Simulation summary

1. trigonal In₂AlSb₃ (P3m1, #156): LDA calculated smallest direct gap 0.222 eV
2. trigonal Hf₂ZrTiSe₈ (P3̄m1, #164), +1.2% biaxial strain in the (0001) plane: rev-vdW-DF2 energy relative to the unstrained cell 2.503 meV/atom, mean in-plane stress, positive in tension 1.466 GPa
3. orthorhombic NiCoB₂ (Pmn2₁, #31): MACE-MPA-0 (machine-learned potential) (remark: without LO-TO splitting) highest zone-center phonon frequency 679 cm-1
4. alpha-Mg₃Bi₂: PBE+D3 lowest optical phonon at the zone centre (negative if imaginary) 52.70 cm⁻¹
5. trigonal CuBiPCl (P3m1, #156): PET-MAD-S 1.6+D3(BJ) (machine-learned potential) volume 25.5 Å³/atom
6. HfZrNi6 (P-6m2): PET-OMat-S (machine-learned potential) elastic constant C44 65.39 GPa, Poisson's ratio (Hill average) 0.318, longitudinal speed of sound in a polycrystal 5.265 km/s, transverse speed of sound in a polycrystal 2.722 km/s, elastic Debye temperature 386.4 K
7. hexagonal CaCuP (P6₃/mmc, #194), +1.5% uniaxial strain along [0001]: rev-vdW-DF2 density of states within about 0.2 eV of the Fermi level 0.175 states/eV per atom
8. cubic Sn (Pm3̄m, #221): LDA density of states within about 0.2 eV of the Fermi level 0.528 states/eV per atom, mean Fermi velocity 13.81 10⁵ m/s, shear modulus (Hill average) 17.56 GPa, Young's modulus (Hill average) 47.75 GPa, elastic constant C11 125.8 GPa, elastic constant C12 22.16 GPa; vs observed: Sn (I41/amd): shear modulus 17.2 GPa; Sn (β, I41/amd): Young's modulus 50 GPa (298 K)
9. orthorhombic Mn₃AuZn₂ (Cmmm, #65), +1.6% uniaxial strain along [001]: PBEsol longest distance from Au to its first shell of neighbours 2.727 Å, mean transverse strain -0.793 %
10. Zn2SSe (P4/nmm): r²SCAN+rVV10 density of states within about 0.2 eV of the Fermi level 0.162 states/eV per atom
11. tetragonal YScN₂ (P4/mmm, #123), +3.6% shear strain between [001] and [110]: PBEsol energy relative to the unstrained cell 7.329 meV/atom, shear stress 5.102 GPa
12. trigonal Cd₄SSeTe₂ (P3m1, #156): PBE volume 31.7 Å³/atom
13. cubic ZrScAuGa (F4̄3m, #216): PBEsol density 8.842 g/cm³, mean distance to the nearest neighbour 2.907 Å, lattice constant a 6.714 Å, mean distance from the Zr site to its 8 nearest neighbours 2.907 Å
14. TaNbSe5 (Amm2), at 0.5 GPa: PBEsol density of states within about 0.2 eV of the Fermi level 0.579 states/eV per atom
15. tetragonal Cs₂AgSbI₆ (P4/mmm, #123), +1.2% biaxial strain in the (100) plane: WC mean in-plane stress, positive in tension 0.442 GPa
16. tetragonal Cd₂PbP₂ (P4̄m2, #115): PBE volume 23.8 Å³/atom
17. MnCl₂, freestanding sheet: PBEsol+U net magnetic moment 1.67 μB/atom
18. tetragonal Li₂CoCuO₄ (I4̄m2, #119): r²SCAN (remark: doubtful) largest spin moment on one atom 1.475 μB
19. cubic GaAl₃N₄ (P4̄3m, #215), at 4 GPa: GW (G₀W₀@PBE) calculated smallest direct gap 4.798 eV; vs observed: Al0.75Ga0.25N (alloy, wurtzite, P63mc): band gap 5.25 eV (film, 300 K, deep-UV photoluminescence)
20. trigonal Ti₄Mo₂CN (P3̄m1, #164), at 8 GPa: PBEsol calculated band gap 0.00 eV
21. orthorhombic Cs₂In₂Br₃Cl₃ (Fmm2, #42): SevenNet-0 (machine-learned potential) formation energy -1.45 eV/atom
22. KMnSe2 (C2/c): PBE (remark: doubtful: it includes the strain energy of another functional's geometry) formation energy -0.80 eV/atom
23. monoclinic Pd₄GeSi₃ (Pm, #6): MACE-MPA-0 (machine-learned potential) (remark: without LO-TO splitting) highest zone-center phonon frequency 313 cm-1
24. orthorhombic Hg₅S₂Se₂Te (C222, #21): PET-OMat-S (machine-learned potential) volume 30.4 Å³/atom
25. chalcopyrite CuAlSe₂, +3% biaxial strain in the (001) plane: HSE06 calculated band gap 2.13 eV; vs observed: unstrained CuAlSe2 (I-42d): band gap 2.6 eV
26. trigonal GaAl₂P₃ (P3m1, #156), on the lattice of GaAl2As3: LDA (remark: without LO-TO splitting) highest zone-center phonon frequency 397 cm-1
27. orthorhombic SiGe (Pmma, #51), -2.4% uniaxial strain along [001], other dimensions held: PET-MAD-S 1.6 (machine-learned potential) lowest optical phonon at the zone centre (negative if imaginary) 107.1 cm⁻¹
28. monoclinic YScTi₂O₇ (C2, #5), -2% uniaxial strain along [100]: SevenNet-l3i5 (machine-learned potential) energy relative to the unstrained cell 2.219 meV/atom, uniaxial stress, positive in tension -2.529 GPa
29. orthorhombic HfSi₂O₆ (C222, #21): r²SCAN+SOC volume 16.8 Å³/atom
30. Cr3Fe3Ge2 (P-6m2): PBEsol density of states within about 0.2 eV of the Fermi level 0.906 states/eV per atom, spin polarisation near the Fermi level -9.64 %, largest spin moment on one atom 1.899 μB
31. HfZrTi2O8 (C222): PBEsol+U volume 12.8 Å³/atom
32. monoclinic TaNbO₅ (Pm, #6), +2.4% biaxial strain in the (001) plane: r²SCAN calculated band gap 1.87 eV